Computed values

Calculations on NaLi2As [R3m, rhombohedral] with SG4 yield a V/N of 20.6 Å^3/atom. With DFT-PBEsol, we obtain for PtS [R3m] a V/N of 16.6 Å^3/atom. In experiments on PtS (P42/mmc), the volume is 18.36 Å³/atom (diffraction). With r2SCAN+D3(BJ), we obtain for 2H-tungsten disulfide [P63/mmc, hexagonal] ((0001) biaxial strain, ε = -2%) a V/N of 17.4 Å^3/atom. As measured, unstrained WS2 (P63/mmc) has a volume of 17.68 Å³/atom (diffraction). With CHGNet 0.3.0 (machine-learned potential), we obtain for Ba2GaNbO6 [Fm-3m, cubic] ((111) biaxial strain, ε = -1.5%) a V/N of 13.4 Å^3/atom.